Calculated properties

GGA-PBEsol gives MnP-type NiSi (Pnma) (-0.5% biaxial strain in the (001) plane) a volume per atom of 11.8 Å³ per atom. In experiments on unstrained NiSi (Pnma), the volume is 12.09 Å³/atom (diffraction).
GGA-PBEsol gives AgIn2Sn2 (I4/mmm) (+2% uniaxial strain along [110], other dimensions held) a DOS within ~0.2 eV of EF of 0.431 states/eV per atom and a uniaxial stress (tension positive) of 1.437 GPa.
GGA-PBEsol gives Cu2Cd3MgO6 (P3m1) a DOS within ~0.4 eV of EF of 0.307 states/eV per atom.
HSE predicts that InCu2ScO4 (C2/m) (+1.5% uniaxial strain parallel to [001]) has a calculated energy band gap of 2.54 eV.